Computed values

Within DFT (LDA), PdNi2Ga (P4/mmm, #123) is found to have a N(E) within ~0.2 eV of E_F of 1.024 states/eV per atom, an average v_F of 2.407 10⁵ m/s, a spin polarization near the Fermi level of -32.39 % and a largest on-site spin moment of 0.306 μ_B.
HfAuCuIn (F-43m, #216) (on the lattice of HfPdCuIn) was studied in mBEEF, where its N(E) within ~0.2 eV of E_F equals 0.305 states/eV per atom and its average v_F equals 7.534 10⁵ m/s.
MgCdHgMnO4 (Cm, #8) (on the lattice of MgCdHgZnO4) was studied in DFT-PBEsol, where its N(E) within ~0.2 eV of E_F equals 0.290 states/eV per atom, its spin polarization near the Fermi level equals 57.85 % and its largest on-site spin moment equals 3.459 μ_B.
Zr2TiAg (P4/mmm, #123) was studied in DFT-r2SCAN, where its N(E) within ~0.2 eV of E_F equals 0.805 states/eV per atom, its average v_F equals 2.459 10⁵ m/s, its shear modulus (VRH average) equals 44.76 GPa, its polycrystalline Young's modulus (Hill) equals 117.8 GPa, its C11 equals 167.3 GPa and its C12 equals 52.39 GPa.
MgLaAuGe2 (I-4m2) was studied in DFT-HSE06, where its N(E) within ~0.2 eV of E_F equals 0.385 states/eV per atom.
In2Cu (C2/c, #15) was studied in rev-vdW-DF2, where its N(E) within ~0.2 eV of E_F equals 0.331 states/eV per atom.
Within r²SCAN+SOC, BaTi2N3 (Immm, #71) is found to have a N(E) within ~0.2 eV of E_F of 0.376 states/eV per atom.
Within HISS, Sc4ZrRh (P4/mmm, #123) is found to have a N(E) within ~0.2 eV of E_F of 0.771 states/eV per atom.
TaCu (P-6m2) was studied in HSE12s+SOC, where its N(E) within ~0.2 eV of E_F equals 0.519 states/eV per atom, its average v_F equals 5.926 10⁵ m/s, its shear modulus (VRH average) equals 54.64 GPa, its polycrystalline Young's modulus (Hill) equals 146.4 GPa, its C11 equals 256.0 GPa and its C12 equals 163.2 GPa.
Within GAM, TiVMo2O6 (R3, #146) (+3.6% biaxial strain in the (0001) plane) is found to have a N(E) within ~0.2 eV of E_F of 0.529 states/eV per atom, a spin polarization near the Fermi level of 74.33 % and a largest on-site spin moment of 1.683 μ_B.
Within r²SCAN+SOC, Pt3Ir3GeSi2 (P-62m, #189) is found to have a N(E) within ~0.2 eV of E_F of 0.653 states/eV per atom.
Within rVV10, NbReS3Se (P3m1, #156) is found to have a N(E) within ~0.2 eV of E_F of 0.748 states/eV per atom, a spin polarization near the Fermi level of 10.86 %, a shear modulus (VRH average) of 22.20 GPa, a polycrystalline Young's modulus (Hill) of 58.16 GPa, a C11 of 120.0 GPa and a C12 of 65.69 GPa.
Mg2Si (dimagnesium silicide) (P-62m, #189) was studied in rSCAN, where its N(E) within ~0.2 eV of E_F equals 0.197 states/eV per atom.
Within MS1, TaZnGe2 (P4/mmm) is found to have a N(E) within ~0.2 eV of E_F of 0.417 states/eV per atom and an average v_F of 8.015 10⁵ m/s.
Within DFT-PBEsol, AgTi4SnC2 (P-6m2, #187) (on the lattice of MgTi4SnC2) is found to have a N(E) within ~0.2 eV of E_F of 0.630 states/eV per atom.
RhCu2Al4 (R-3m) was studied in DFT-r2SCAN, where its N(E) within ~0.2 eV of E_F equals 0.420 states/eV per atom.
AgSbSn (Amm2, #38) was studied in DFT-PBEsol, where its N(E) within ~0.2 eV of E_F equals 0.377 states/eV per atom, its average v_F equals 9.652 10⁵ m/s, its directionally averaged bare plasma frequency equals 7.204 eV and its bulk resistivity × MFP, directional mean equals 11.02 10⁻¹⁶ Ω m².
Within r²SCAN+SOC, L12 Fe3Pt (Pm-3m) (+3% biaxial strain in the (111) plane, other dimensions held) is found to have a N(E) within ~0.2 eV of E_F of 0.789 states/eV per atom, a largest on-site spin moment of 3.130 μ_B and a maximum magnitude of the site-projected orbital moment of 0.085 μ_B. Measurements on unstrained Fe3Pt (ordered fcc, Pm-3m) find an ordered moment of 2.7 μB (for Fe).
Within DFT-PBEsol, TiIn (Pmma, #51) (on the lattice of TiAl) is found to have a N(E) within ~0.2 eV of E_F of 0.932 states/eV per atom and an average v_F of 2.361 10⁵ m/s.
V2B3 (Cmcm, #63) (+3% uniaxial strain along [100]) was studied in r²SCAN+rVV10, where its N(E) within ~0.2 eV of E_F equals 0.395 states/eV per atom, its strain energy per atom equals 10.36 meV per atom and its uniaxial stress (tension positive) equals 13.20 GPa.
ScAgCuIn (F-43m, #216) (-1% biaxial strain in the (001) plane) was studied in DFT-HSE06, where its N(E) within ~0.2 eV of E_F equals 0.299 states/eV per atom, its average v_F equals 7.271 10⁵ m/s, its strain energy per atom equals 0.878 meV per atom and its mean in-plane normal stress in the tension-positive convention equals -0.748 GPa.
Within DFT (LDA), Sn3C (P63mc, #186) is found to have a N(E) within ~0.2 eV of E_F of 0.483 states/eV per atom.
Within rev-vdW-DF2, MgLaAl2 (P4/mmm, #123) is found to have a N(E) within ~0.2 eV of E_F of 0.457 states/eV per atom.
Co2FeAl (Fm-3m) (-2% biaxial strain in the (001) plane) was studied in r²SCAN+rVV10, where its N(E) within ~0.2 eV of E_F equals 0.250 states/eV per atom, its average v_F equals 6.497 10⁵ m/s, its spin polarization near the Fermi level equals 48.19 %, its largest on-site spin moment equals 2.926 μ_B, its strain energy per atom equals 8.560 meV per atom and its mean in-plane normal stress in the tension-positive convention equals -6.238 GPa. As measured, CoFe0.5Al0.5 (Pm-3m) has an ordered moment of 2.68 μB (film, 10 nm, for Fe, 300 K, XMCD sum rules).